Simulation summary

BaO₈S₂Sr (R-3), pressurized to 15 GPa
functional: PBEsol0+SOC
calculated minimum direct band gap: 9.572 eV

CsCdP (P63/mmc)
functional: HSE
calculated minimum direct band gap: 0.894 eV

Cs2MgPbTe4 (I-42m)
functional: HSE
calculated minimum direct band gap: 1.425 eV
hole effective mass (harmonic mean over directions): 0.576 m_0

In4Ga2P3As3 (P3m1)
functional: evGW0@r2SCAN
calculated minimum direct band gap: 0.852 eV

rock-salt CdS (Fm-3m), +3% uniaxial strain along [001]
functional: HSE
calculated minimum direct band gap: 2.559 eV
strain energy: 5.042 meV atom⁻¹
uniaxial normal stress (compression negative): 2.535 GPa
measured: unstrained CdS (wurtzite, P63mc): band gap 2.42 eV (at Γ)

Pb₂S₃Sn (Immm)
functional: HSE
calculated minimum direct band gap: 0.377 eV

rutile stannic oxide
functional: HISS
calculated minimum direct band gap: 4.018 eV
measured: band gap 3.8 eV (rutile, powder, UV-vis-NIR diffuse reflectance)

Sb3AlN3P (P3m1)
functional: LAK
remark: doubtful: the gap is so narrow that the bands may be crossed or inverted
calculated minimum direct band gap: 0.641 eV

CdHg4S2Se3 (R3m)
functional: r2SCAN50
calculated minimum direct band gap: 2.445 eV

Ru₂SiZr (Fm-3m), pressurized to 1.5 GPa
functional: HSE
calculated minimum direct band gap: 0.993 eV

Ag₂HfLiNaS₄ (P-42m), biaxially strained by -1% in the (001) plane
functional: GW (G0W0 from r2SCAN)
calculated minimum direct band gap: 3.809 eV

cuprite (copper(I) oxide), biaxially strained by +1% in the (110) plane
functional: HSE
calculated minimum direct band gap: 2.027 eV
measured: unstrained Cu2O (cuprite, Pn-3m): band gap 2.0 eV